## La4Rh4PbSi3 [I4mm]
r2SCAN+SOC results
N(E) within ~0.4 eV of EF: 0.810 states/eV per atom

## SnTiMoS₅Se [Cm]
SCAN results
remark: doubtful: it includes the strain energy of another functional's geometry
formation energy per atom: -0.78 eV atom⁻¹

## YHgNS [R-3m]
r2SCAN+D3(BJ) results
formation energy per atom: -0.70 eV atom⁻¹

## strontium gold nitride Sr₂AuN [R-3m]
r2SCAN results
average volume per atom: 24.2 Å³ per atom
observed: Sr2AuN (Cmcm): volume 23.61 Å³/atom (diffraction)